r2SCAN gives monoclinic CdAg6Li (space group C2/m) a mean atomic volume of 17.3 A^3/atom.

r2SCAN+rVV10 predicts that trigonal NiLaCl (space group P-3m1) has a mean atomic volume of 24.7 A^3/atom.

r2SCAN gives Sr2CaWO6 (space group Pmmn) a mean atomic volume of 14.2 A^3/atom. In experiments on Sr2CaWO6 (P21/c), the volume is 13.84 Å³/atom (293 K, diffraction).

r2SCAN gives marcasite-type RuSb2 a mean atomic volume of 21.5 A^3/atom. Measurements on it find a volume of 21.05 Å³/atom (diffraction).

r2SCAN gives trigonal ZrHfN (space group P3m1) a mean atomic volume of 15.9 A^3/atom.

r2SCAN gives Ti3C2 (space group R-3m) a mean atomic volume of 12.1 A^3/atom.

r2SCAN gives rhombohedral Zr7Sr2O16 (space group R-3) a mean atomic volume of 12.8 A^3/atom.

r2SCAN+rVV10 predicts that Sc2In4O9 (space group P-3c1) has a mean atomic volume of 12.3 A^3/atom.

r2SCAN gives orthorhombic BeY2O4 (space group Pnma) a mean atomic volume of 13.0 A^3/atom. Experimentally, it has a volume of 12.98 Å³/atom (diffraction).

r2SCAN predicts that monoclinic Mn3Rb2O4 (space group C2/c) has a mean atomic volume of 15.8 A^3/atom.

r2SCAN predicts that perovskite UBaO3 (space group Pnma) has a mean atomic volume of 17.2 A^3/atom.

HSE06+D3 predicts that trigonal Bi2SbTe3 (space group P-3m1) has a mean atomic volume of 31.7 A^3/atom.

HSE06 predicts that tetragonal SnCdNa2S4 (space group I-4) has a mean atomic volume of 27.1 A^3/atom.

r2SCAN+rVV10 gives monoclinic Pt2CuSe4 (space group P2/m) a mean atomic volume of 20.4 A^3/atom.

r2SCAN predicts that orthorhombic MoUC2 (space group Pnma) has a mean atomic volume of 12.7 A^3/atom. In the lab, it shows a volume of 12.54 Å³/atom (diffraction).

r2SCAN predicts that hexagonal InAuPr (space group P-62m) has a mean atomic volume of 24.8 A^3/atom. Experiment gives it a volume of 23.93 Å³/atom (diffraction).

r2SCAN+rVV10 predicts that Ruddlesden–Popper Al2Nd2SrO7 has a mean atomic volume of 11.6 A^3/atom.

HSEsol predicts that tetragonal CdHg4Se5 (space group I-4m2) has a mean atomic volume of 28.3 A^3/atom.

HSE06 predicts that tetragonal AlCu2BS4 (space group I-4) has a mean atomic volume of 16.4 A^3/atom.

HSE06 gives monoclinic Be2MgSe3 (space group Cc) a mean atomic volume of 19.8 A^3/atom.

r2SCAN+rVV10 predicts that tetragonal CuCaSF (space group P4/nmm) has a mean atomic volume of 14.8 A^3/atom.

r2SCAN gives rhombohedral BiNd3O6 (space group R-3) a mean atomic volume of 17.3 A^3/atom.

HSEsol predicts that AgHg2AlTe4 (space group I-42m) has a mean atomic volume of 31.8 A^3/atom.

r2SCAN+rVV10 gives cubic NbYSr2O6 (space group Fm-3m) a mean atomic volume of 14.4 A^3/atom. In the lab, NbYSr2O6 (P21/c) shows a volume of 14.05 Å³/atom (293 K, diffraction).

r2SCAN+rVV10 gives cubic TcMg (space group Pm-3m) a mean atomic volume of 16.4 A^3/atom.

r2SCAN gives ThGe (space group Fm-3m) a mean atomic volume of 28.3 A^3/atom. Experimentally, it has a volume of 27.72 Å³/atom (diffraction).

r2SCAN predicts that orthorhombic In3LiP2S2 (space group Fmm2) has a mean atomic volume of 24.4 A^3/atom.

r2SCAN+rVV10 predicts that PbSb2O6-type SrSb2O6 has a mean atomic volume of 14.3 A^3/atom. As measured, SrSb2O6 (P-31m) has a volume of 14.35 Å³/atom (294 K, diffraction).

r2SCAN predicts that monoclinic Ga4MnO8 (space group C2/m) has a mean atomic volume of 10.8 A^3/atom.

r2SCAN predicts that YbAgGe (space group P-62m) has a mean atomic volume of 20.6 A^3/atom. Measurements on it find a volume of 19.81 Å³/atom (diffraction).

r2SCAN+rVV10 predicts that realgar (As4S4) (space group P21/c) has a mean atomic volume of 25.0 A^3/atom. In the lab, it shows a volume of 24.58 Å³/atom (diffraction).

r2SCAN gives cubic NbTiLaKO6 (space group F-43m) a mean atomic volume of 12.5 A^3/atom.